Simulation summary

calcium silver rhodium oxide CaAg3Rh4O12 [Im-3, cubic] | r2SCAN meta-GGA | site-resolved magnetic moment (Rh) 0.14 μB
Na3Np3PuS8 [R-3m] | r2SCAN meta-GGA | site-resolved magnetic moment (Np) 3.51 μB | site-resolved magnetic moment (Pu) 4.55 μB
AlGaNi2Co2Fe2 [P-4m2, tetragonal] | r2SCAN meta-GGA | site-resolved magnetic moment (Co) 1.73 μB | site-resolved magnetic moment (Ni) 0.70 μB | site-resolved magnetic moment (Al) -0.03 μB
intermetallic Ti3TaFe2 [P4/mmm, tetragonal] | r2SCAN meta-GGA | site-resolved magnetic moment (Fe) 1.12 μB
AmFeCaNaO6 [F-43m, cubic] | r2SCAN+U | site-resolved magnetic moment (Fe) 3.77 μB | site-resolved magnetic moment (Am) 3.48 μB
potassium strontium uranium chloride K2SrUCl8 [P2/m, monoclinic] | r2SCAN+U | site-resolved magnetic moment (U) 1.88 μB
strontium zinc ruthenium oxide Sr2ZnRuO6 [P21/c, monoclinic] | r2SCAN meta-GGA | site-resolved magnetic moment (Ru) 1.08 μB
Am2OI3 [C2/m, monoclinic] | r2SCAN+rVV10 | site-resolved magnetic moment (O) -0.11 μB
barium hexafluoroiridate(IV) (BaIrF6) [R-3, rhombohedral] | r2SCAN meta-GGA | site-resolved magnetic moment (Ir) 0.52 μB | site-resolved magnetic moment (F) 0.04 μB
lithium radium vanadium fluoride LiRaVF6 [C2, monoclinic] | r2SCAN+U | site-resolved magnetic moment (V) 1.53 μB
strontium indium plutonium oxide SrInPuO6 [P-31c, trigonal] | r2SCAN meta-GGA | site-resolved magnetic moment (Pu) 1.20 μB | site-resolved magnetic moment (O) -0.07 μB
intermetallic Fe4Ni5 [Immm, orthorhombic] | r2SCAN meta-GGA | site-resolved magnetic moment (Fe) 2.99 μB
francium copper chromium sulfide Fr2CuCrS4 [Fddd, orthorhombic] | r2SCAN+rVV10 | site-resolved magnetic moment (Cu) -0.10 μB | site-resolved magnetic moment (Cr) 1.22 μB | site-resolved magnetic moment (S) -0.05 μB
potassium actinium protactinium telluride K2Ac2PaTe6 [C2/m, monoclinic] | r2SCAN+rVV10 | site-resolved magnetic moment (Pa) 1.06 μB
Ag3FeF7 [Cm] | r2SCAN+U | site-resolved magnetic moment (Fe) 4.04 μB
rubidium neptunium fluoride Rb2NpF8 [I4/mmm, tetragonal] | r2SCAN meta-GGA | site-resolved magnetic moment (Np) 0.94 μB
manganese rhodium arsenide MnRhAs [Pnma, orthorhombic] | r2SCAN meta-GGA | site-resolved magnetic moment (Mn) 3.91 μB | site-resolved magnetic moment (Rh) -0.05 μB | site-resolved magnetic moment (As) -0.08 μB; vs experimental value: MnRhAs (hexagonal Fe2P-type, P-62m): ordered moment = 3.55 μB (for Mn, 6 K, neutron diffraction)
strontium indium nitride Sr4InN [Cmcm, orthorhombic] | r2SCAN+rVV10 | site-resolved magnetic moment (In) -0.17 μB
Nb3CrGa2C2 [P3m1] | r2SCAN meta-GGA | site-resolved magnetic moment (Cr) 2.05 μB
intermetallic Ba5Al [C2/m, monoclinic] | r2SCAN meta-GGA | site-resolved magnetic moment (Al) 0.10 μB
RbPuO6Se [P1, triclinic] | r2SCAN+U | site-resolved magnetic moment (Pu) 1.05 μB
K3AcPu2S6 [C2/m] | r2SCAN+rVV10 | site-resolved magnetic moment (Pu) 4.75 μB
intermetallic Ni9Pt2Cu [P4/mmm, tetragonal] | r2SCAN meta-GGA | site-resolved magnetic moment (Pt) 0.37 μB
TiNbFe2 [P4/mmm] | r2SCAN meta-GGA | site-resolved magnetic moment (Ti) -0.80 μB | site-resolved magnetic moment (Nb) -0.54 μB | site-resolved magnetic moment (Fe) 1.77 μB